First-principles data

Ag7Cu2 (space group P-3m1, trigonal), (10-11) face, t_film = 9.7 Å
functional: EAM (force field)
surface energy per unit area: 1.0 J m⁻²

GeC (space group P-6m2, hexagonal), (11-20) face, t_film = 8.0 Å
functional: PET-MAD-S 1.6 (machine-learned potential)
surface energy per unit area: 2.0 J m⁻²

Sn3Ge3Si (space group Cm, monoclinic), Ge(Si) (q = 0) (site 1 of 2), pure-element reservoirs, 42-atom supercell
functional: SevenNet-0 (machine-learned potential)
formation energy: -0.2 eV

CsHS (space group I4/m, tetragonal), (101) face, t_film = 18.0 Å
functional: rMS-RPBEl
calculated Eg (direct): 3.688 eV

WCrB (space group Immm, orthorhombic)
functional: r²SCAN
cell parameter a: 3.053 Å
length of lattice vector b: 4.644 Å
c-axis lattice parameter: 9.132 Å
crystal density: 12.65 g/cm3
avg. NN distance rNN: 2.098 Å
smallest interatomic separation: 1.864 Å

Ta2Hf2C3 (space group C2/m, monoclinic)
functional: GGA-PBEsol
electronic DOS in a window of about ±0.4 eV centered on the Fermi energy: 0.285 states/eV per atom

In2S3 (space group Pbam, orthorhombic), 2D sheet, 2-layer
functional: LDA
calculated band-gap energy: 1.5 eV
lab value: bulk In2S3 (β, I41/amd): band gap = 2.0 eV (direct)

Hf3TiN4 (space group C2/m, monoclinic)
functional: GGA-PBEsol
electronic DOS in a window of about ±0.4 eV centered on the Fermi energy: 0.354 states/eV per atom

TaNb2Mo5 (space group I4/mmm, tetragonal), H(i) (q = 0), pure-element reservoirs, 32-atom supercell
functional: r²SCAN
formation energy: 0.0 eV

TbFe4Al8 (space group I4/mmm, tetragonal), V(Fe) (q = 0), pure-element reservoirs, 26-atom supercell
functional: MACE-MPA-0 (machine-learned potential)
formation energy: 1.8 eV

Hf5TeSe7 (space group Cm)
functional: r²SCAN
electronic DOS in a window of about ±0.4 eV centered on the Fermi energy: 0.385 states/eV per atom
energy of mixing ΔE_mix (reference states: Hf5Te8 and Hf5Se8, both in space group C2/m): 10.16 meV atom⁻¹

TiTaMnIr (space group F-43m)
functional: SevenNet-l3i5 (machine-learned potential)
formation energy: -0.6 eV/atom

Y6AuAg5 (space group P2/m, monoclinic), Ca(Y) (14-fold site), 1-in-12 replacement
functional: HSE12
electronic DOS in a window of about ±0.4 eV centered on the Fermi energy: 0.513 states/eV per atom

NbMo3 (space group Fm-3m, cubic), Mn(Mo) (next to 8 Mo), doped with 8.33% manganese
functional: r²SCAN
cell parameter a: 6.326 Å
avg. dopant–NN distance (8 neighbors): 2.719 Å
atomic volume change ΔΩ/Ω0: -1.962 %

Ta3Ga2N (space group P4_132, cubic)
functional: r²SCAN
formation energy: -0.6 eV/atom

WMoRhAl5 (space group P4/mmm, tetragonal), Cd(Al) (next to 6 Al, 2 Mo, 2 Rh and 2 W), 1-in-20 replacement
functional: GGA-PBEsol
energy of substitution: 1.4 eV

Ba2TiRuO6 (space group I4/mmm, tetragonal), O(i) (q = 0), 30-atom simulation cell
functional: BLYP
electronic DOS in a window of about ±0.4 eV centered on the Fermi energy: 0.280 states/eV per atom
spin polarization around the Fermi energy: -49.74 %
cell spin magnetic moment: 5.999 Bohr magnetons
largest atomic spin magnetic moment: 1.398 Bohr magnetons

Rb2TcF6 (space group P-3m1, trigonal), V(F) (q = 0), 27-atom simulation cell
functional: r²SCAN+D3(BJ)
remark: doubtful: the average over energy may be far from the value at the Fermi level itself, and can even change the other way
electronic DOS in a window of about ±0.4 eV centered on the Fermi energy: 0.937 states/eV per atom

NbAlC (space group P4/nmm, tetragonal), V(Al) (q = 0), 48-atom simulation cell
functional: optB88-vdW
electronic DOS in a window of about ±0.4 eV centered on the Fermi energy: 0.444 states/eV per atom

SrZn3 (space group C2/m, monoclinic), (100) face, t_film = 6.1 Å
functional: GGA-PBEsol
surface energy per unit area: 0.7 J m⁻²

Y2Sc3InN6 (space group P4mm)
functional: TM
calculated widest gap in the density of states around EF: 0.267 eV
calculated occupied-unoccupied gap: 0.267 eV

D019 Fe3Ga
functional: HSE
cell spin magnetic moment: 48.14 Bohr magnetons
largest atomic spin magnetic moment: 2.866 Bohr magnetons
lab value: Fe3Ga (Fm-3m): ordered moment = 2.5 μB (for Fe)

ZrMo2Se4Te2, 2D sheet
functional: r²SCAN
electronic DOS in a window of about ±0.4 eV centered on the Fermi energy: 0.402 states/eV per atom

Ti2ZrMoTe8 (space group P2/m, monoclinic)
functional: rVV10
remark: not the ground state
total magnetic moment per atom: 0.1 μB per atom